Task: estimate the rev-vdW-DF2 result for NaSi3BO8 in P-1, no. 2.
Answer: incompressibility 74 GPa
In the lab, it shows a bulk modulus of 68.7 GPa (triclinic feldspar, B ordered in T1o, high-pressure powder X-ray diffraction).

Q: What does rVV10 give for Re2C in P63/mmc, no. 194?
A: The incompressibility is 380 GPa.
When Re2C (P63/mmc) is measured, the bulk modulus is 375 GPa (single crystal, single-crystal XRD under compression).

Task: estimate the PET-OMat, Reuss's bound at 300 K, on a structure that the potential relaxed and DFT didn't result for AlB2-type MgB2.
Answer: incompressibility 136 GPa
When it is measured, the bulk modulus is 147.2 GPa.

Q: What does BEEF-vdW give for TiBe12 in I4/mmm?
A: The incompressibility is 129 GPa.
Experiment gives TiBe12 (I4/mmm) a bulk modulus of 134 GPa (298 K, adiabatic).

Task: estimate the vdW-DF2 result for layered LiCoO2 in R-3m.
Answer: incompressibility 135 GPa
As measured, it has a bulk modulus of 149 GPa.

Task: estimate the DFT (LDA) result for siderite (FeCO3).
Answer: incompressibility 138 GPa
In experiments on FeCO3 (R-3c), the bulk modulus is 123.7 GPa (siderite, isotropic polycrystal average).

Q: What does revPBE give for otavite (CdCO3)?
A: The incompressibility is 79 GPa.
As measured, it has a bulk modulus of 98 GPa (powder, 295 K, X-ray P-V data to 7.3 GPa).

Q: What does RPA give for cubic BaF2 in Fm-3m (on the r2SCAN structure)?
A: The incompressibility is 61 GPa.
In experiments on it, the bulk modulus is 57 GPa.